Formula & Symmetry & Functional & Remark & Formation energy per atom [eV atom⁻¹] & measured \\
\hline
TiNbCP & P4/mmm & MACE-MPA-0 (machine-learned potential) & - & -0.55 & - \\
HfTiC & Cmmm & GGA-PBEsol & - & -0.68 & - \\
L12 ScAl3 & Pm-3m & GGA-PBE & - & -0.46 & formation enthalpy = -174 kJ/mol (L12 ordered cubic, 300 K) \\
ordered Nb0.5Ta0.5C & P4/nmm & revPBE & doubtful: it includes the strain energy of another functional's geometry & -0.63 & - \\
γ-magnesium silver antimonide & - & LDA & - & -0.27 & - \\
Al2SeS & R3m & LDA & - & -0.85 & - \\
YSc2AlN4 & Cmmm & GGA-PBEsol & - & -1.73 & - \\
NiRhAl & P3m1 & r²SCAN & - & -0.37 & - \\
ordered Hf0.25Zr0.75N & P4/mmm & r²SCAN & - & -1.93 & - \\
half-Heusler lithium zinc nitride & - & PET-OMat-S (machine-learned potential) & - & -0.32 & formation enthalpy = -137 kJ/mol, or -0.475 eV/atom (powder, high-temperature oxide melt drop solution calorimetry) \\
AlHfCN & R3m & GGA-PBEsol & - & -0.89 & - \\
TaIrCo2 & P4/mmm & GGA-PBEsol & - & -0.42 & - \\
RuAgCu2 & P3m1 & GGA-PBEsol & - & 0.29 & - \\
GaAl2As3 & P3m1 & GGA-PBE & - & -0.44 & - \\
Nb2CIn MAX phase & P63/mmc & r²SCAN & - & -0.55 & - \\
Li3Zn2 & R-3m & r²SCAN & - & -0.16 & - \\
Sb2GaP2As & I-4m2 & PET-OMAD-S (machine-learned potential) & - & 0.17 & - \\
TaWAl6 & Cmmm & PW91 & - & -0.22 & - \\
TiMoN & P3m1 & r²SCAN & - & -0.94 & - \\
B2 ruthenium aluminide & - & PW91 & - & -0.66 & formation enthalpy = -120 kJ/mol \\
CsCl-type SiRu & Pm-3m & PBEsol+SOC & - & -0.71 & SiRu (phase not stated): formation enthalpy = -0.438 eV/atom (298 K) \\
carbon dioxide-V & - & r²SCAN+D3(BJ) & doubtful: it includes the strain energy of another functional's geometry & -1.00 & - \\
TiHfCN & P3m1 & GGA-PBE & doubtful: it includes the strain energy of another functional's geometry & -1.22 & - \\
NbMo & Pm-3m & PET-OMAD-S (machine-learned potential) & - & -0.11 & - \\
shandite-type Ni3Sn2S2 & R-3m & GGA-PBEsol & - & -0.46 & - \\
Na2PdH2 & I4/mmm & r²SCAN & - & -0.32 & - \\
ordered HgTe0.75S0.25 & P-43m & PET-OMAD-S (machine-learned potential) & - & -0.13 & - \\
PbZnS2 & P-4m2 & PET-OMAD-S (machine-learned potential) & - & -0.47 & - \\
Ca3GeP & Pm-3m & r²SCAN & - & -0.69 & - \\
TaHfCN & P4/mmm & r²SCAN & - & -1.27 & - \\
Ag2Sn & R-3m & MACE-MPA-0 (machine-learned potential) & - & 0.06 & - \\
TiPdSi & F-43m & rev-vdW-DF2 & - & -0.64 & - \\